Calculated properties

| compound | symmetry | case | method | remark | result | lab value |
|---|---|---|---|---|---|---|
| Ti3Cd | P6_3/mmc | - | HSE03 | - | DOS near E_F (about ±0.2 eV) 1.264 states/eV per atom | - |
| W2GaC | R3m | +1.2% isotropic strain within the (0001) plane | DFT-HSE06 | - | theoretical energy gap 0.00 eV | - |
| In3As2P | I-4m2 | - | PET-OMAD-S (machine-learned potential) | - | ΔH_f -0.20 eV per atom | - |
| Au4AgIn | C2/m | +0.8% [001] uniaxial strain | PET-OMAD-S (machine-learned potential) | - | V/N 17.5 Å³ per atom | - |
| LaAg3Si2 | Cmmm | - | DFT-r2SCAN | - | electrical resistivity at 300 K 32.5 μΩ cm | - |
| CoAl2 | P-62m | - | DFT-HSE06 | - | ΔH_f -0.26 eV per atom | - |
| PtPd2Al | I4/mcm | - | EAM (force field) | doubtful | bulk modulus 202 GPa | - |
| RuAl2 | I4/mmm | +2.25% uniaxial strain along [001], other dimensions held | HISS | - | strain energy per atom 6.150 meV atom⁻¹; stress along the uniaxial loading direction (positive for tension) 6.316 GPa | - |
| WPtMo2S8 | P-6m2 | - | GFN1-xTB (tight binding) | doubtful: it relaxed to a cell whose proportions differ from the given one's by over 8% | V/N 17.2 Å³ per atom | - |
| Mg2CuGaSe4 | I-42m | - | DFT-r2SCAN | - | lattice parameter a 5.778 Å; length of lattice vector c 11.51 Å; crystallographic density D_x 4.303 g/cm³; mean nearest-neighbor separation 2.465 Å; shortest bond length from Mg to its first coordination sphere 2.558 Å; d_max from Mg to its first coordination shell 2.558 Å | - |
| HfCo2Si2 | I4/mmm | - | SevenNet-0 (machine-learned potential) | - | V/N 13.4 Å³ per atom | - |
| CdZnSe2 | P-4m2 | - | r2SCAN0 | - | theoretical energy gap 2.76 eV | CdZnSe2 (alloy, F-43m): band gap = 2.1 eV (experimental value quoted from Adachi's 2009 compilation) |
| Ag2PS4 | I-42m | - | DFT-PBEsol | - | elastic constant C33 36.00 GPa; elastic constant C44 7.58 GPa; VRH Poisson's ratio 0.428; longitudinal sound speed in the polycrystalline material 3.481 km s⁻¹; shear sound speed (polycrystalline) 1.237 km s⁻¹; Debye temperature from elastic constants 147.4 K | - |
| Cd2Ge | Fm-3m | - | DFT (LDA) | - | ΔH_f 0.11 eV per atom | - |
| In6PSb3As2 | C2 | - | DFT-r2SCAN | - | maximum phonon frequency at Γ (simulation cell) 294.2 cm-1; energy relative to the composition-weighted average of In6PAs5 and In6PSb5 in their C222 forms 9.159 meV atom⁻¹ | - |
| MgGePAs | R3m | - | DFT-r2SCAN | - | DOS near E_F (about ±0.2 eV) 0.084 states/eV per atom | - |